Computed values

Crystal & Space group & System & Method & Remark & Calculated band-gap energy [eV] & expt. \\
\hline
Ba3Bi2TeO9 & #165 & - & HSE06 hybrid DFT & - & 3.14 & - \\
tetragonal KN3 & - & on the r2SCAN structure & G0W0@r2SCAN & - & 7.83 & - \\
AlSb & - & - & HSE06 hybrid DFT & - & 1.77 & band gap = 1.6 eV (zincblende, 0 K) \\
KInSe2 & #15 & on the r2SCAN+rVV10 structure & G0W0@r2SCAN, plus r2SCAN's shift by spin-orbit coupling & - & 3.04 & KInSe2 (C2/c): optical gap = 2.71 eV (at an unstated temperature, from a Tauc plot of absorption, on a film) \\
BaAg2SnS4 & #23 & on the r2SCAN structure & r2SCAN0 & - & 2.30 & optical gap = 1.77 eV (at room temperature, by diffuse reflectance, on a polycrystalline sample) \\
Mn3Ta2O8 & #88 & on the r2SCAN+U structure & HISS & - & 4.70 & - \\
Li2In2SiS6 & Cc & - & HSE06 hybrid DFT & - & 3.30 & band gap = 3.61 eV \\
forsterite (Mg2SiO4) & - & on the r2SCAN structure & G0W0@PBE & - & 8.00 & band gap = 8.7 eV (forsterite, 300 K, normal-incidence specular reflectance) \\
spinel ZnGa2O4 & - & - & r2SCAN+D4 & - & 3.30 & - \\
MnAl2O4 spinel & #227 & - & HSEsol & - & 4.60 & - \\
layered Cs3Sb2I9 & - & - & revPBE+D3 & - & 1.43 & band gap = 2.04 eV (2D layered, approximate) \\
B1 BaSe & - & on the r2SCAN+rVV10 structure & LC-ωPBE & - & 7.41 & band gap = 3.42 eV (NaCl structure, 2 K, indirect, X-Gamma) \\
β-Ge3N4 & P63/m & - & HSE06 hybrid DFT & - & 3.78 & - \\
Zn2MoO4(TeO3) & #4 & - & B3LYP & - & 5.17 & - \\
Cs2W3O9(TeO3) & #173 & - & r2SCAN+D4 & - & 3.19 & - \\
CsInTe2 & C2/c & on the r2SCAN+rVV10 structure & LC-ωPBE & - & 6.78 & CsInTe2 (I4/mcm): band gap = 2.16 eV \\
CdSnP2 chalcopyrite & - & on the r2SCAN+rVV10 structure & DD-r2SCANH with spin-orbit coupling & - & 1.26 & band gap = 1.23 eV (77 K, direct, A transition, photoluminescence) \\
tetragonal ErPO4 & - & - & DFT-LDA & 4f levels left out & 6.29 & - \\
TlInP2Se6 & #2 & - & r2SCAN meta-GGA & - & 1.82 & - \\
NdTe2 & #129 & - & B3LYP & 4f levels left out & 0.00 & band gap = 0.48 eV \\
SrTa2O6 & Pnma & - & HSEsol & - & 4.85 & band gap = 4.4 eV (powder, diffuse-reflection absorption spectroscopy) \\
NdFeO3 & Pnma & on the r2SCAN+U structure & mTASK & 4f levels left out & 2.99 & optical gap = 2.06 eV (orthorhombic) \\
zabuyelite (Li2CO3) & #15 & - & r2SCAN meta-GGA & - & 5.80 & optical gap = 7.5 eV (roughly, between 7.1 and 7.6 eV by the onset's assumed shape, at 295 K, by reflection electron energy loss spectroscopy) \\
PtAs2 & #205 & on the r2SCAN structure & LC-ωPBE & - & 4.48 & band gap = 0.55 eV \\
RbCuZrSe3 & Cmcm & on the r2SCAN+rVV10 structure & B3LYP & - & 1.39 & band gap = 0.95 eV (diffuse reflectance) \\
CsIO3 & #160 & - & DFT (PBE) & - & 3.22 & band gap = 4.2 eV (powder) \\
Zn2In2S5 & #160 & on the r2SCAN+rVV10 structure & PBE0 & - & 1.48 & band gap = 2.65 eV (IIIa, 77 K, direct, E perpendicular to c, reflection) \\
defect chalcopyrite HgIn2Te4 & - & on the r2SCAN+rVV10 structure & CAM-B3LYP & - & 3.51 & band gap = 0.86 eV (defect chalcopyrite (uncertain), 298 K) \\
RbPSe6 & Pca21 & on the r2SCAN+rVV10 structure & PBE0 & - & 3.35 & - \\
Na2Zn3(SeO3)4 & #15 & on the r2SCAN structure & G0W0@PBE & - & 6.06 & - \\
cristobalite-type BPO4 & I-4 & - & HSE06+D3 & - & 9.63 & - \\
Cs2CuCl4 & #62 & - & B3LYP & - & 2.76 & - \\